- BiGaO<sub>3</sub> [Pmc2<sub>1</sub>], Ge on the Bi site, 1 in 6: HSE06 hybrid DFT (remark: doubtful) calculated widest gap in the density of states around E<sub>F</sub> 1.327 eV
- WPt<sub>6</sub>Zn [P4/mmm], neutral Pt on the Zn site, 32-atom cell, from the pure elements: r2SCAN+SOC defect formation enthalpy ΔH<sub>f</sub> 1.67 eV
- Li<sub>2</sub>SnGeS<sub>4</sub> [Cm]: HSE06 hybrid DFT calculated widest gap in the density of states around E<sub>F</sub> 2.679 eV, calculated energy gap between occupied and unoccupied states 2.679 eV
- Au<sub>3</sub>Ag<sub>2</sub> [I4/mmm]: PET-OMat-S (machine-learned potential) Hill-averaged shear modulus G<sub>H</sub> 20.06 GPa, Hill-averaged Young's modulus 56.86 GPa, elastic modulus C<sub>11</sub> 147.8 GPa, elastic modulus C<sub>12</sub> 85.54 GPa, elastic modulus C<sub>13</sub> 107.4 GPa, elastic modulus C<sub>33</sub> 132.0 GPa
- TiCoNi2Al2 [Cmmm], (010) surface, 6.2 Å film: r2SCAN meta-GGA near-Fermi-level density of states (DOS, window half-width ≈ 0.2 eV) 0.588 states/eV per atom
- HfTi<sub>2</sub>CrC<sub>4</sub> [C2/m], (010) face, 7.7 Å film: DFT (PBEsol) near-Fermi-level density of states (DOS, window half-width ≈ 0.2 eV) 0.455 states/eV per atom, largest single-site spin moment (m<sub>max</sub>) 0.000 Bohr magnetons
- VSn<sub>4</sub>S<sub>5</sub>Se<sub>5</sub> [P3m1], neutral Sn vacancy (site 3 of 4), 45-atom cell: HSE06+D3(BJ) (remark: doubtful: the cells may differ in a second way, such as a distortion that only some of them made, so their differences needn't come from the stated change) largest single-site spin moment (m<sub>max</sub>) 1.837 Bohr magnetons
- IrCo<sub>3</sub>Ni<sub>2</sub> [P3m1], (11-20) face, 6.4 Å film: HSE06 hybrid DFT (remark: doubtful: the run may have ended in a false, metastable or unconverged electronic or spin state) largest single-site spin moment (m<sub>max</sub>) 2.203 Bohr magnetons
- CsNaPbF<sub>6</sub> [P312], neutral F vacancy, 27-atom cell: DFT (PBEsol) net spin magnetisation per cell 1 Bohr magnetons, largest single-site spin moment (m<sub>max</sub>) 0.165 Bohr magnetons
- Rb2CdSe2O6 [R-3m], S substituting for O, 1 in 24: HSE06 hybrid DFT calculated widest gap in the density of states around E<sub>F</sub> 4.937 eV, calculated energy gap between occupied and unoccupied states 4.937 eV; vs measured: undoped Rb2CdSe2O6 (R-3m): band gap 4.75 eV (powder, UV-vis diffuse reflectance)
- La<sub>2</sub>Pt<sub>3</sub>HfGe<sub>4</sub> [P-4m2]: DFT (PBEsol) near-Fermi-level density of states (DOS, window half-width ≈ 0.4 eV) 0.386 states/eV per atom
- La<sub>4</sub>Ni<sub>3</sub>PdZn<sub>2</sub> [Cm]: DFT (PBEsol) calculated E<sub>gap</sub> 0.00 eV
- In<sub>5</sub>NAs<sub>3</sub>Sb [Cm]: PET-OMAD-S (machine-learned potential) volume 26.2 Å^3/atom
- IrAl3 [P42/mnm]: DFT (PBEsol) near-Fermi-level density of states (DOS, window half-width ≈ 0.4 eV) 0.188 states/eV per atom
- Y<sub>3</sub>NiIn<sub>3</sub>Si<sub>2</sub> [P31m], neutral Ni on the In site, 27-atom cell: r2SCAN meta-GGA mean outward NN displacement Δr around the defect -0.074 Å, largest atomic shift in the host crystal 0.226 Å
- AgSn<sub>2</sub>Sb [R-3m], (11-20) face, 6.3 Å film: SCAN+rVV10 (remark: doubtful: it includes the strain energy of another functional's geometry) surface energy γ 0.65 J m⁻²
- Ti5Ta [P-62m], V substituting for Ta, 1 in 6: r2SCAN meta-GGA a 5.065 Å, cell parameter along the c axis 4.684 Å, mean dopant–neighbour distance over the 12 closest atoms 2.863 Å, ΔV/V (per-atom volumes) -0.767 %
- InGa<sub>3</sub>PSb<sub>3</sub> [P1], (010) face, 10.7 Å film: HSE06 hybrid DFT ionization energy 5.01 eV
- Fe2Pd8Au, (001) film, about 12 Å thick (on the ordered crystal's own axes): HSE06 hybrid DFT calculated E<sub>gap</sub> 0.00 eV
- TiRu<sub>6</sub>Al<sub>5</sub> [Cmmm], (010) face, 12.7 Å film: HSE06 hybrid DFT vacuum work function 4.73 eV
- Zr<sub>2</sub>Ta<sub>2</sub>Rh [I4/mmm], (101) face, 6.5 Å film: r2SCAN meta-GGA vacuum work function 3.02 eV
- Ti<sub>3</sub>B<sub>4</sub> [C2/m], Au on the Ti site (7-fold site), 1 in 15: DFT (PBEsol) near-Fermi-level density of states (DOS, window half-width ≈ 0.4 eV) 0.355 states/eV per atom
- NaAsS<sub>2</sub> [C2/c]: HSE06 hybrid DFT enthalpy of formation -0.63 eV atom⁻¹
- CoPtPdNi [I-4m2], (100) face, 5.6 Å film: DFT (PBEsol) calculated E<sub>gap</sub> 0.00 eV